Q: What does PBEsol give for Ba2InO4 [I4/mmm]?
A: The computed bandgap is 0.00 eV.

Measurements on unstrained YVO4 (zircon, I41/amd) find a band gap of 3.8 eV (single crystal, optical absorption and reflectance).
Task: estimate the LDA result for scheelite-type YVO4 [I41/a] (+1% uniaxial strain along [001]).
Answer: computed bandgap 2.74 eV

Task: estimate the vdW-DF-cx result for AgMg2GaO4 [I-42m].
Answer: computed bandgap 0.81 eV

Task: estimate the r²SCAN+SOC result for TaNb2Mo [Immm] (on the lattice of HfNb2Mo).
Answer: computed bandgap 0.00 eV